First-principles data

- Mg4La4CdHg3In4 [P-43m]: PET-OMat-S (machine-learned potential) volume per atom 26 Å^3/atom
- Ga3Al2P4Sb [Cm, monoclinic]: PBEsol volume per atom 22 Å^3/atom
- A15 V3Ir [Pm-3n, cubic]: MACE-MPA-0 (machine-learned potential) volume per atom 13 Å^3/atom; vs experimental value: volume 13.70 Å³/atom (diffraction)
- zinc lutetium aluminum selenide ZnLuAlSe4 [I-4, tetragonal]: PBEsol volume per atom 26 Å^3/atom
- SrCaPtCuAl4 [C2, monoclinic], ordered Amm2 structure: PET-OMAD-S (machine-learned potential) volume per atom 20 Å^3/atom
- scandium gallium aluminum nitride Sc2GaAlN4 [I-4, tetragonal], +3% [110] uniaxial strain: MACE-MPA-0 (machine-learned potential) volume per atom 13 Å^3/atom
- R-Nb2O5 [C2/m]: r2SCAN volume per atom 14 Å^3/atom; vs experimental value: volume 14.64 Å³/atom (diffraction)
- calcium lead telluride CaPb4Te5 [I4/m, tetragonal]: r2SCAN volume per atom 35 Å^3/atom